Computed values

With DFT-PBE, we obtain for PtFeSb in F-43m, cubic a largest atomic moment of 3.24 μB, a magnetisation of 0.00 T and a lead of parallel spins over the best other order of -108 meV per magnetic atom.
Calculations on NiLiSi in P4/nmm, tetragonal with DFT-r2SCAN yield a density of 3.58 g/cm³, an energy above competing phases of 77 meV/atom, a cohesive energy of 4.00 eV/atom and a states at Fermi level of 0.36 per eV per atom.
With HSE06+D3, we obtain for yttrium oxyfluoride (YOF) in P-3m1, trigonal a calculated least direct gap of 6.68 eV, a density of 5.21 g/cm³ and an energy above competing phases of 38 meV/atom. In experiments on YOF (R-3m), the band gap is 7.2 eV (powder). In experiments on YOF (rhombohedral, R-3m), the density is 5.23 g/cm³ (powder, X-ray density, X-ray diffraction).
With DFT-r2SCAN, we obtain for IrHfB in Pnma, orthorhombic a magnetic moment of 0.0 μB per atom.
Calculations on AlTlTe2 in C2/m, monoclinic with DFT-HSE06 yield a calculated least direct gap of 1.91 eV.
Calculations on NbLi6NaO6 in R-3m, rhombohedral with DFT-r2SCAN yield a magnetic moment of 0.0 μB per atom.
Calculations on Fe2MnVSb2 in P-4m2, tetragonal with r²SCAN+rVV10 yield a largest atomic moment of 3.85 μB, a magnetisation of 0.23 T and a size of the spin polarisation at Fermi level of 98 %.
With r²SCAN+rVV10, we obtain for RbPd3As2 in Cmcm a formation energy of -0.4 eV per atom.
Calculations on ScAuF8 in C2/m, monoclinic with r²SCAN+rVV10 yield a shear modulus of 14 GPa and a Young's modulus of 35 GPa.
Calculations on Ag2CuMg3Pr3 in P-62m, hexagonal with DFT-PBE yield a bulk modulus of 51 GPa.
Calculations on K2PbO3 in Pnma with DFT-r2SCAN yield a density of 5.00 g/cm³, an energy above competing phases of 27 meV/atom and a cohesive energy of 3.55 eV/atom.
Calculations on Mg3Tm in P63/mmc, hexagonal with DFT-PBE yield a density of 4.05 g/cm³, an energy above competing phases of 14 meV/atom and a states at Fermi level of 0.94 per eV per atom.
With DFT-r2SCAN, we obtain for AlZr2Si2 in Immm, orthorhombic a magnetic moment of 0.0 μB per atom.
Calculations on Cs2ZnFe(CN)6 in Fm-3m with r²SCAN+rVV10 yield a magnetic moment of 0.0 μB per atom.
With DFT-PBE, we obtain for AuK3O2 in P42/mnm, tetragonal a density of 4.08 g/cm³, an energy above competing phases of 7 meV/atom and a cohesive energy of 3.03 eV/atom.
With r²SCAN+rVV10, we obtain for Ba2SbCl in Fm-3m, cubic a magnetic moment of 0.0 μB per atom.